DFT results

formula & space group & case & method & remark & result & experimental value \\
\hline
RuPtP & F$\bar{4}$3m & (110) plane strained biaxially by -0.5% & r2SCAN & - & density 12.61 g/cm³; mean distance to the nearest neighbour 2.401 Å; shortest distance from Pt to its first shell of neighbours 2.404 Å; longest distance from Pt to its first shell of neighbours 2.415 Å; strain normal to the (110) plane 0.527 % & - \\
Ba$_{2}$Sc$_{2}$O$_{5}$ & P4/mmm & - & mBEEF & - & energy of formation -3.40 eV/atom & - \\
Mg$_{5}$Zr$_{4}$ & I4/mmm & (110) plane strained biaxially by +1% & PBEsol & - & volume 22.4 Å³/atom & - \\
VSn$_{3}$Se$_{8}$ & P2/m & - & r2SCAN+rVV10 & - & density of states within about 0.4 eV of the Fermi level 0.358 states/eV per atom; spin polarisation near the Fermi level 47.55 %; largest spin moment on one atom 1.431 μB & - \\
TaV$_{2}$ & Fd$\bar{3}$m & in the unit cell of TaMo$_{2}$ & HSE06 & - & calculated band gap 0.00 eV & unstrained TaV2 (C-15, Fd-3m): band gap 0 eV (a metal, no gap) \\
VCo$_{3}$B$_{2}$ & P6/mmm & - & r2SCAN & - & energy of formation -0.14 eV/atom & - \\
La$_{2}$CoNiCu$_{2}$Si$_{4}$ & P4mm & +3% biaxial strain in (110), no Poisson relaxation & r2SCAN & - & energy relative to the unstrained cell 23.62 meV/atom; mean in-plane stress, positive in tension 7.253 GPa & - \\
CsCl-type FeRh & - & - & PET-OMat-S (machine-learned potential) & - & volume 13.5 Å³/atom & volume 13.41 Å³/atom (diffraction) \\
ScB$_{3}$N$_{4}$ & Amm2 & Ima2 ordering & HSE06 & doubtful: a label or description may not fit the structure that was computed & calculated band gap 1.73 eV & - \\
LaNi & Cmcm & (001) plane strained biaxially by +1% & CHGNet 0.3.0 (machine-learned potential) & - & volume 23.1 Å³/atom & - \\
Hf$_{2}$Sn$_{3}$Te$_{10}$ & P$\bar{3}$m1 & (0001) plane strained biaxially by -1% & r2SCAN+D3(BJ) & - & density of states within about 0.4 eV of the Fermi level 0.292 states/eV per atom; energy relative to the unstrained cell 1.849 meV/atom; mean in-plane stress, positive in tension -0.977 GPa & - \\
As2S3 & P21/m & - & PBEsol & - & density 3.828 g/cm³; mean distance to the nearest neighbour 2.406 Å; lattice constant a 6.599 Å; lattice constant b 3.579 Å; lattice constant c 9.039 Å; β of the conventional cell 90.50 ° & As2S3 (orpiment, P21/c): density 3.49 g/cm³ (from X-ray cell) \\
Ti$_{4}$TaCrSi$_{4}$ & P3m1 & - & PET-OMat-S (machine-learned potential) & without LO-TO splitting & top optical phonon 427 cm-1 & - \\
Pb$_{3}$MgS$_{4}$ & Pmm2 & - & r2SCAN & - & energy of formation -0.85 eV/atom & - \\
Ta$_{2}$Se$_{3}$ & P2$_{1}$/m & (100) plane strained biaxially by +1.5% & r2SCAN & - & volume 20.8 Å³/atom & - \\
BePbHgSe$_{3}$ & Cm & - & r2SCAN & - & calculated smallest direct gap 1.737 eV & - \\
BeCo$_{2}$Si & P4/mmm & - & HSE06 & - & calculated band gap 0.00 eV & - \\
MoTiTe$_{4}$ & P2/m & in the unit cell of HfTiTe$_{4}$ & rev-vdW-DF2 & - & density of states within about 0.2 eV of the Fermi level 0.833 states/eV per atom; spin polarisation near the Fermi level -3.93 %; largest spin moment on one atom 0.395 μB & - \\
NbO & Pm$\bar{3}$m & uniaxially strained by -0.75% along [111] & PBEsol & - & volume 12.2 Å³/atom & unstrained NbO (Pm-3m): volume 12.44 Å³/atom (diffraction) \\
Rb$_{2}$Ag$_{2}$HfS$_{4}$ & C222 & - & MACE-MPA-0 (machine-learned potential) & - & lowest optical phonon at the zone centre (negative if imaginary) 24.78 cm⁻¹ & - \\
Yb$_{4}$Bi$_{2}$O & I4/mmm & - & MACE-MPA-0 (machine-learned potential) & without LO-TO splitting & top optical phonon 271 cm-1 & - \\
SbF$_{3}$ & P6$_{3}$ & at p = 4 GPa & rev-vdW-DF2 & - & calculated smallest direct gap 4.589 eV & - \\
Mn2C & Pnnm & +1.6% uniaxial strain along [010], other dimensions held & SCAN & - & calculated band gap 0.00 eV & - \\
TaRuCoAl & Pmmm & - & PBEsol & - & orbital moment of the most magnetic element 0.044 μB & - \\